Computed values

compound  symmetry  system  observed  method  remark  result
GeSiAs2Cl2  C2  -  -  PBE+D3(BJ)  -  shortest Cl–neighbor distance in the first coordination shell 2.093 angstrom; longest center-to-vertex distance in the Cl coordination polyhedron 2.093 angstrom
Sn3La5  P6_3/mcm  -  -  r2SCAN  -  N(E) within ~0.4 eV of EF 0.891 states/eV per atom
GeBiSbS4  -  nanosheet  -  LDA  doubtful  electron affinity χ 5.03 eV
WHfO5  Pmc2_1  -  -  HSEsol  -  calculated Eg^dir 1.854 eV
Cu4Nb5Si4  I4/m  (001)-plane biaxial strain: +0.5%  -  PBE  -  ε⊥ (normal to the (001) plane) -0.442 %
antimony telluride (Sb2Te3)  R-3m  at a pressure of 3 GPa  Sb2Te3 (rhombohedral, R-3m) at ambient pressure: highest zone-centre phonon = 165 cm⁻¹ (Raman spectroscopy)  PBE+D3(BJ)  without LO-TO splitting  highest-frequency Γ mode without LO–TO splitting 174 cm⁻¹
AgLiF2  C2/m  -  -  PBEsol  -  V/N 11.7 A^3/atom
rhombohedral barium titanate  R3m  -  volume = 12.84 Å³/atom (diffraction)  r2SCAN  -  V/N 13.1 A^3/atom
MgTa2O6  P42/mnm  at 12 GPa  -  revPBE  -  hole effective mass mh* harmonically averaged over directions 1.808 m0
SnSi3  P-4m2  +2.25% uniaxial strain along [110], other dimensions held  -  GFN1-xTB (tight binding)  -  strain energy 4.076 meV per atom; uniaxial stress σ (positive in tension) 2.361 GPa
Mn3Cr3P2  C2  -  -  PBE  -  max. atomic spin moment ms 1.560 μB
thiospinel Ir2CuS4  Fd-3m  (001)-plane biaxial strain: -4.5%  unstrained Ir2CuS4 (Fd-3m): volume = 17.05 Å³/atom (295 K, diffraction)  PBE  -  V/N 16.7 A^3/atom
L12 TiNi3  Pm-3m  -  TiNi3 (P63/mmc): formation enthalpy = -138.8 kJ/mol (298 K)  PBEsol  -  E_f -0.50 eV/atom
GaInO3  Cm  -2% [010] uniaxial strain  -  r2SCAN  doubtful: it includes the strain energy of another functional's geometry  strain energy 2.813 meV per atom
InAg6Si  P4/mmm  (001) in-plane biaxial strain of +1.5%, no out-of-plane cell relaxation  -  r2SCAN  -  nearest-neighbor distance averaged over all atoms 2.894 angstrom; shortest In–neighbor distance in the first coordination shell 2.963 angstrom; longest center-to-vertex distance in the In coordination polyhedron 3.000 angstrom
Ti2MoHfO8  P2  -  -  PBE  doubtful: the average over energy may be far from the value at the Fermi level itself, and can even change the other way  spin polarization near the Fermi level 69.11 %
TaVP2  C2  +1% biaxial strain in the (001) plane  -  PET-OMAD-S (machine-learned potential)  -  V/N 14.5 A^3/atom
Mo4SSe7  P3m1  (0001)-plane biaxial strain: -0.8%  -  HSE06@PBE  -  calculated E_gap 1.05 eV
FeEr4Li  F-43m  -  -  PBE  -  E_f 0.01 eV/atom
Ag5Eu  P6/mmm  (0001)-plane biaxial strain: -1%  unstrained Ag5Eu (P6/mmm): a = 5.62, c = 4.644 Å (diffraction)  PBE  -  lattice parameter a 5.614 angstrom; lattice parameter c 4.733 angstrom; density 8.885 g/cc; nearest-neighbor distance averaged over all atoms 2.900 angstrom; shortest Eu–neighbor distance in the first coordination shell 3.241 angstrom; longest center-to-vertex distance in the Eu coordination polyhedron 3.672 angstrom
TlCuC2O6  R-3  -  -  PBE  -  density 5.518 g/cc; nearest-neighbor distance averaged over all atoms 1.503 angstrom; lattice parameter a 4.933 angstrom; lattice parameter c 16.62 angstrom; mean Tl-site bond distance (CN = 6) 2.471 angstrom
PNbO4  Cmmm  -  -  PBE  doubtful  N(E) within ~0.2 eV of EF 0.076 states/eV per atom
PtSe2  -  sheet, on the lattice of PtS2  -  PW91  -  calculated Eg^dir 1.286 eV
MoZrSe4  -  nanosheet, uniaxial ΔL/L0 = +1% along the in-plane direction orthogonal to a shortest lattice vector  -  PBE  doubtful: the cell may not be fully relaxed  WF 5.61 eV
ScAlN2  P4/mmm  -0.8% biaxial strain in the (100) plane  -  GW (G₀W₀@PBEsol)  -  calculated Eg^dir 1.672 eV
NbReSe4  P-6m2  -  -  PBE+D3(BJ)  -  E_f -0.50 eV/atom
HgKCl3  Pm-3m  -  -  LAK  -  V/N 30.3 A^3/atom
TiSiC2  R3m  -  -  TPSS  -  hole effective mass mh* harmonically averaged over directions 1.413 m0
CeMg2Si2-type Pd2BaAs2  -  -  -  PBE  -  E_f -0.79 eV/atom
YScO3  R32  -  -  PBEsol  -  electron effective mass 2.14 m0
Co3Zn2O8  P63mc  -0.5% biaxial strain in the (0001) plane  -  SevenNet-0+D3(BJ) (machine-learned potential)  -  V/N 9.8 A^3/atom
InBe2N2Cl  P-6m2  -  -  PBEsol  -  electron effective mass 0.25 m0